According to DFT-LDA, monoclinic Ir₃PdGeSi₃ (Pm) has a volume of 14.4 Å³ per atom.
According to DFT (PBEsol), tetragonal K₂PtH₄ (I4/mmm) (-0.8% uniaxial strain along [100]) has a volume of 17.7 Å³ per atom.
At the PBE+SOC level, cubic strontium molybdenum trioxide (Pm3̄m) (at 20 GPa) shows a volume of 11.7 Å³ per atom.
According to rVV10, rhombohedral CoNi (R3̄m) has a volume of 11.0 Å³ per atom.
At the SevenNet-0 (machine-learned potential) level, rhombohedral Zn₃HgTe₄ (R3m) shows a volume of 31.2 Å³ per atom.
At the SevenNet-0 (machine-learned potential) level, rock-salt tin monoarsenide (Fm3̄m) shows a volume of 24.7 Å³ per atom.
According to DFT (PBE), cubic AgNi₂Al (F4̄3m) (at 12 GPa) has a volume of 12.4 Å³ per atom.
According to PET-OMat-S (machine-learned potential), orthorhombic W₂MoSi₆ (C222) (+1.2% biaxial strain in the (100) plane) has a volume of 13.8 Å³ per atom.
At the PET-OMat-S (machine-learned potential) level, orthorhombic Cu₃In₅Sn₃Sb (Amm2) (+0.8% uniaxial strain along [010]) shows a volume of 24.8 Å³ per atom.
According to DFT (PBE), hexagonal ScFeGe (P6̄2m) (spins ferromagnetic) has a volume of 16.0 Å³ per atom.
According to PBE+D3(BJ), MoSSe (P-6m2) (at 1 GPa) has a volume of 18.1 Å³ per atom.
According to DFT (PBE), tetragonal NaGdO₂ (I4₁/amd) (+3% biaxial strain in the (001) plane) has a volume of 14.9 Å³ per atom. When unstrained NaGdO2 (I41/amd) is measured, the volume is 14.28 Å³/atom (diffraction).